* VSiC2 [P3m1], +1% uniaxial strain along [11-20], other dimensions held: HSE12s calculated VBM–CBM gap 0.00 eV
* KAsS3 [Immm]: M06-SX calculated VBM–CBM gap 2.78 eV
* SnPt2S2Se4 [P3m1, trigonal], +1.5% [0001] uniaxial strain, lateral dimensions fixed: rev-vdW-DF2 calculated VBM–CBM gap 0.00 eV
* Nb2SbO7F [Cmmm, orthorhombic], under biaxial strain of +3% in the (001) plane, other dimensions fixed: mBJ calculated VBM–CBM gap 2.22 eV
* HfSn4Se10 [P-3m1, trigonal], uniaxial [1-100] strain of -3%: HSE06+D3 calculated VBM–CBM gap 0.87 eV
* La2Sn2O7 [Fd-3m], +3% uniaxial strain along [110]: HSE06 hybrid DFT calculated VBM–CBM gap 4.26 eV [measured: unstrained La2Sn2O7 (cubic, Fd-3m): optical gap 3.93 eV (hydrothermal powder, 13 nm crystallites, from absorption edge, UV-vis diffuse reflectance)]
* CO2 [Pbcn, orthorhombic]: evGW@r2SCAN calculated VBM–CBM gap 11.61 eV
* hexagonal ZnTe [P63mc, hexagonal], ε_biax = -1.5% in the (11-20) plane: HSEsol calculated VBM–CBM gap 2.14 eV [measured: ZnTe (P63mc): band gap 2.3 eV (nanostructure, micro-photoluminescence of single nanowires at room temperature)]
* Cl [Cmce, orthorhombic]: TASK calculated VBM–CBM gap 3.51 eV
* InGa6P7 [R3, rhombohedral]: HISS calculated VBM–CBM gap 2.58 eV
* Be2Cd3SSe4 [I-4m2, tetragonal], under biaxial strain of +3% in the (001) plane, other dimensions fixed: HSE06 hybrid DFT calculated VBM–CBM gap 1.93 eV
* Fe2Pt3Ni2 [I4mm]: HSE06 hybrid DFT calculated VBM–CBM gap 0.00 eV
* Pd5AuSn3 [P63/mcm, hexagonal], at 2.5 gigapascals: DFT (PBEsol) calculated VBM–CBM gap 0.00 eV
* ZnGa2GeN4 [I-42m, tetragonal]: HSE06 hybrid DFT calculated VBM–CBM gap 3.04 eV [measured: ZnGa2GeN4 (alloy, P63mc): band gap 3.02 eV]
* NaCuIn2Se4 [Fmm2, orthorhombic]: TASK calculated VBM–CBM gap 0.90 eV
* Ag4CuAuNb2Te8 [I-4m2, tetragonal]: HSE06 hybrid DFT calculated VBM–CBM gap 1.70 eV
* BaNa2GeSSe3 [Cm, monoclinic], ε_biax = -1% in the (001) plane: GLLB-SC calculated VBM–CBM gap 3.35 eV
* BaSnBi2 [Cmcm, orthorhombic]: HSE06 hybrid DFT calculated VBM–CBM gap 0.00 eV
* niggliite (PtSn), under biaxial strain of +2.25% in the (11-20) plane, other dimensions fixed: r2SCAN meta-GGA calculated VBM–CBM gap 0.00 eV [measured: unstrained PtSn (B8_1, P63/mmc): band gap 0 eV (a metal, no gap)]
* SrZrSe3 [Pnma, orthorhombic]: HSE06 hybrid DFT calculated VBM–CBM gap 0.90 eV
* Ni3AuC [Pm-3m, cubic], at the lattice parameters of Ni3AuO: HSE06 hybrid DFT calculated VBM–CBM gap 0.00 eV
* Zn4P6N12S [I-43m, cubic]: LAK calculated VBM–CBM gap 4.98 eV
* N-Nb2O5: optB88-vdW calculated VBM–CBM gap 1.90 eV [measured: Nb2O5 (amorphous): band gap 3.4 eV]
* NaLiSc2S4 [P3m1], at 8 GPa: evGW0@r2SCAN calculated VBM–CBM gap 3.07 eV
* Sr2TiPbO6 [R-3]: CAM-B3LYP calculated VBM–CBM gap 6.29 eV
* Ti3Ru2In3 [P-62m, hexagonal]: WC calculated VBM–CBM gap 0.00 eV
* Cd3Zn3S4Se2 [C2/m, monoclinic], at the lattice parameters of Cd3Sn3S4Se2: HSE06 hybrid DFT calculated VBM–CBM gap 1.16 eV
* Rb2K2ZnP2 [R-3m, rhombohedral], uniaxial [1-100] strain of +3.6%: RS-DDH calculated VBM–CBM gap 1.84 eV
* NiZrO3 [R-3]: HSE06 hybrid DFT (remark: doubtful: two programs disagree under PBEsol) calculated VBM–CBM gap 5.06 eV
* cyclododecasulfur (S): vdW-DF-cx calculated VBM–CBM gap 2.09 eV [measured: S (Fddd): band gap 2.5 eV]
* Cu2CrSe4 [I-42m, tetragonal]: HSE06 hybrid DFT calculated VBM–CBM gap 0.88 eV
* Mo2Ti3Hf2N7 [R3m, rhombohedral]: r2SCAN+rVV10 calculated VBM–CBM gap 0.00 eV